Calculated properties

compound; space group; system; experiment; theory; remark; result
ordered AlP0.25As0.5Sb0.25(100); I-42m; 14.4 Å thin film; -; PBEsol+D3(BJ); doubtful: it includes the strain energy of another functional's geometry; specific surface energy 1.31 J/m2
ordered In0.2Ga0.8Sb(100); I-4; 4.9 Å thin film; -; MACE-MPA-0 (machine-learned potential); -; specific surface energy 0.57 J/m2
B1 CeSb(001); -; 12.5 Å thin film; -; PBEsol+SOC; -; magnetization M 0.37 μ_B/atom
MoCo2; P63/mmc; -; -; PBEsol; -; "lattice parameter a 4.612 Å; lattice constant c 7.535 Å; mass per unit volume 10.23 g/cc; mean nearest-neighbour (NN) spacing 2.419 Å; minimum interatomic distance 2.278 Å"
Ti3IrO; I4/mcm; V_O×, 30-atom supercell, elemental reference states; -; r2SCAN+D3(BJ)-ATM; -; E_form 6.11 eV
CdAs2(001); P41212; 20.6 Å thin film; -; WC; doubtful: it includes the strain energy of another functional's geometry; specific surface energy 0.32 J/m2
B2PAs; Cm; As_P×, 36-atom supercell under +1.2% (10-10) biaxial strain ({211} of the parent cubic lattice), pure-element chemical potentials; -; PET-OMat-S (machine-learned potential); -; E_form 0.74 eV
BaAu2AlSn; Cmme; Si_Sn, 1 out of 6; -; r²SCAN; -; average DOS within approximately ±0.4 eV of the Fermi level 0.438 states/eV per atom
CaCuSn(100); P4/nmm; 6.7 Å thin film; -; SOGGA; doubtful: it includes the strain energy of another functional's geometry; specific surface energy 0.99 J/m2
cubic SrTiO3; Pm-3m; Y_Ti, 1 out of 8; -; r²SCAN; doubtful; "cell spin magnetic moment 0.332 Bohr magnetons; largest local spin magnetic moment μ_spin 0.031 Bohr magnetons"
Zr3CoAl3Sn2; P31m; neutral Al vacancy, 27-atom cell, from the pure elements; -; LDA; doubtful: it includes the strain energy of another functional's geometry; E_form 2.12 eV
Sr2V2O7; -; thin (110)-oriented layer, thickness ≈ 12 Å, indices referred to the ordered cell, S substituted for the outermost O; -; SOGGA; -; ionization potential 6.31 eV
Ta3Al2(100); P4/mbm; 17.3 Å thin film; -; WC; -; average DOS within approximately ±0.2 eV of the Fermi level 0.541 states/eV per atom
CuInTe2; Pmn21; neutral Cu-on-Te antisite (next to 3 Cu and 1 In), 32-atom cell; -; r²SCAN; doubtful: a label or description may not fit the structure that was computed; average outward movement of the atoms coordinating the defect site -0.598 Å
TiCu3; P63/mmc; Mn_Cu, 1 out of 18; -; r²SCAN; -; average DOS within approximately ±0.4 eV of the Fermi level 0.758 states/eV per atom
δ-AuSn; -; Ga_Au, Ga doping level: 25%; -; HISS; -; average DOS within approximately ±0.4 eV of the Fermi level 0.319 states/eV per atom
LaAu2In2; I4/mmm; -; -; PBEsol; -; average volume per atom 23.4 Å3/atom
Bi2O2Te; I4/mmm; Hf_Bi, 1 out of 10; -; r2SCAN+SOC; -; "calculated widest band gap in the vicinity of the Fermi level 0.259 eV; calculated highest occupied to lowest unoccupied eigenvalue gap 0.000 eV"
Pd5SnSe; P4/mmm; V_Pd× (12-fold site), 28 atoms per supercell; -; r2SCAN+rVV10; -; average DOS within approximately ±0.4 eV of the Fermi level 0.565 states/eV per atom
HfTa2Si2; P4/mbm; V_Si×, 40 atoms per supercell; -; r²SCAN; -; "average outward movement of the atoms coordinating the defect site -0.007 Å; greatest distance moved by any host atom 0.180 Å"
Zr2AgS4; I41/amd; Sc_Zr, 1 out of 8; -; PBEsol; -; average DOS within approximately ±0.4 eV of the Fermi level 0.348 states/eV per atom
honeycomb layered Na3SbCo2O6; -; -; ordered moment = 1.79 μB (for Co, 1.5 K, neutron powder diffraction); HISS; -; largest local spin magnetic moment μ_spin 2.704 Bohr magnetons
antifluorite Mg2C; -; Y_Mg, 1 out of 32; -; r2SCANh; doubtful: a missing or small moment may come from starting with too little spin, or none; "calculated widest band gap in the vicinity of the Fermi level 1.408 eV; cell spin magnetic moment 0.000 Bohr magnetons; largest local spin magnetic moment μ_spin 0.000 Bohr magnetons"
ordered LiTiPtAl0.75Ga0.25; I4mm; -; -; PET-OMAD-S (machine-learned potential); -; highest Γ-point phonon frequency of the simulation cell 451.9 1/cm